DFT results

crystal  symmetry  system  method  average volume per atom [Å³/atom]  experimental value
O6 Pb1 Sn1 Ti1 Zr1  Imm2, #44  -1.2% (001) biaxial strain  r2SCAN meta-GGA  14  -
Ge1 Ni2 Si1  P21/m, #11  -  MACE-MPA-0 (machine-learned potential)  13  -
Si2 Ti1 Zr1  Pmn21, #31  -1% [001] uniaxial strain  DFT (PBEsol)  16  -
In1 Na1 O1  P4/mmm, #123  +2.25% (110) biaxial strain  DFT (PBEsol)  17  -
Hf2ZrSnO8  Pmm2  -  MACE-MPA-0 (machine-learned potential)  12  -
In1 N4 Sc2 Y1  Cm, #8  +1.5% [100] uniaxial strain  PET-OMAD-S (machine-learned potential)  12  -
Ca1 Ga2 P2  P63/mmc, #194  +2.4% (0001) biaxial strain  revPBE  23  -
Ge1 Si2 Sn1  P-4m2, #115  +2% (001) biaxial strain  DFT-LDA  24  -
bct In  -  2 GPa  RPBE  27  In (I4/mmm) at ambient pressure: volume = 25.49 Å³/atom (diffraction)
Fe3Co2Ni  P4/mmm  -  PET-OMat-S (machine-learned potential)  11  -
N2 Nb1 Zr1  P4/mmm, #123  -  r2SCAN meta-GGA  11  -
Cd1 O3 Pb1  R32, #155  -  SevenNet-l3i5 (machine-learned potential)  15  -
W2ReO9  Cmmm  -  DFT (PBEsol)  15  -
Cs2Zn3N2Se  P6/mmm  -  DFT (PBE)  31  -
Cl1 Co1 Ni1 P1  P3m1, #156  -  DFT (PBE)  16  -
Nb1 O6 Sr2 Ti1  P4/mmm, #123  +0.8% (110) biaxial strain  PET-OMat-S (machine-learned potential)  13  -